Calculated properties

1. Sn$_3$Ni$_{20}$B$_6$ [Fm$\bar{3}$m, #225]: r2SCAN meta-GGA bulk modulus 230 GPa
2. delta-lithium aluminate: HSE06 hybrid DFT formation energy -2.8 eV/atom; vs experiment: LiAlO2 (P41212): formation enthalpy -1190 kJ/mol (298 K, Kubaschewski's thermochemical tables)
3. Ti6Ga2O [Fm-3m], (100) surface: r2SCAN meta-GGA (remark: may be polar) surface energy 1.9 J/m2
4. MoBTe$_3$ [P$\bar{3}$m1, #164]: r2SCAN+D4 formation energy -0.1 eV/atom
5. Al$_5$Ru$_8$Ta$_3$ [I4/mmm, #139]: r2SCAN meta-GGA volume 14 Å³/atom
6. Ti$_5$PdTe$_{10}$ [Cm, #8]: r2SCAN meta-GGA volume 27 Å³/atom
7. Ba6Ga2TeO12 [Fmmm]: r2SCAN+rVV10 formation energy -2.6 eV/atom
8. BaBeTe2 [I-42d]: HSE06+D3 computed least direct gap 1.25 eV, computed band gap with spin-orbit coupling 1.18 eV, density 5.77 g/cm³, energy above competing phases 108 meV/atom
9. Th$_3$Cu$_2$S$_7$ [P6$_3$, #173]: HSE06 hybrid DFT computed band gap 1.8 eV
10. V$_2$Cr$_2$Tl$_3$NaCl$_{12}$ [P1, #1], (010) surface: r2SCAN meta-GGA (remark: perhaps lowered by a distortion) surface energy 0.1 J/m2
11. Co5NiGeSi [P21/m]: r2SCAN meta-GGA formation energy -0.1 eV/atom
12. Ca3CdZnAs2Se2 [R3m]: HSE06 hybrid DFT computed least direct gap 1.54 eV
13. VCu$_2$AgTe$_4$ [P$\bar{4}$2m, #111]: DD-r2SCANH with spin-orbit coupling excess of the least direct gap over the band gap by DD-r2SCANH 0.25 eV
14. Sn(BF4)F [P21]: r2SCAN+rVV10 formation energy -2.8 eV/atom
15. CdV$_2$O$_6$H$_2$ [Pnma, #62]: r2SCAN+U shear modulus 42 GPa, Young's modulus 108 GPa
16. TiZrBa$_2$S$_6$ [Cm, #8]: r2SCAN+rVV10 density 4.14 g/cm³, energy above competing phases 43 meV/atom, cohesive energy 5.39 eV/atom
17. Mn$_2$Ca$_3$Si$_3$O$_{12}$ [C2/c, #15]: HSE06 hybrid DFT net magnetic moment 0.1 μB/atom
18. CuCo$_2$Ti [Fm$\bar{3}$m, #225]: r2SCAN meta-GGA net magnetic moment 0.0 μB/atom
19. Nb$_{12}$Ga$_3$MnO$_{35}$F [P1, #1]: r2SCAN meta-GGA bulk modulus 99 GPa
20. VAg$_2$CsSe$_2$S$_2$ [P2, #3]: r2SCAN meta-GGA formation energy -0.8 eV/atom
21. Cd$_3$AgCa$_2$As$_4$ [Pm, #6]: r2SCAN meta-GGA computed band gap 0.0 eV
22. SrZr2N3 [P63/mmc], (0001) surface: r2SCAN meta-GGA work function 3.2 eV
23. Al$_6$MoNb [Cmmm, #65]: r2SCAN meta-GGA net magnetic moment 0.0 μB/atom
24. GaKSiTe$_4$ [P4/nbm, #125]: HSE06 hybrid DFT computed band gap 1.2 eV
25. LaAu3O6 [P21/m]: r2SCAN meta-GGA volume 14 Å³/atom
26. Mg2CdS3 [P3m1]: HSE06 hybrid DFT computed least direct gap 2.87 eV
27. PtMoO4 [C2/c]: r2SCAN+U formation energy -1.4 eV/atom
28. In$_3$Ni [Cmcm, #63], (010) surface: RPBE (remark: relaxed again to a volume 8% larger than its try's) adsorption energy of H by RPBE 0.22 eV
29. Ag6SnF12 [R-3]: r2SCAN meta-GGA volume 15 Å³/atom
30. Ga$_7$InMg$_4$Te$_{16}$ [P$\bar{4}$, #81]: the study of doping limits (r2SCAN, against HSE06's band edges) p-type doping limit above the valence-band top 0.77 eV, n-type doping limit below the conduction-band bottom 0.74 eV, lower doping limit 0.74 eV
31. Re$_4$V$_3$N$_5$ [P$\bar{6}$m2, #187]: r2SCAN meta-GGA shear modulus 259 GPa, Young's modulus 638 GPa
32. Ta$_3$K$_3$Si$_2$O$_{13}$ [P$\bar{6}$2m, #189], (0001) surface: r2SCAN meta-GGA (remark: may be polar) surface energy 1.2 J/m2